Computed values

Calculations on gallium orthoniobate [C2/m] with HSE06 yield a calculated minimum direct band gap of 5.41 eV.
Experimentally, NdGaO3 (Pnma) has a smallest direct gap of 6.29 eV (generalized ellipsometry). Calculations on neodymium gallium oxide [Pnma] with HSE06 (remark: 4f levels left out) yield a calculated minimum direct band gap of 5.68 eV.
With HSE06, we obtain for BaDyAuSe$_{3}$ [Cmcm] (remark: 4f levels left out) a calculated minimum direct band gap of 2.17 eV.
With r²SCAN, we obtain for PtZrO$_{4}$ [Cmmm] a calculated minimum direct band gap of 0.86 eV.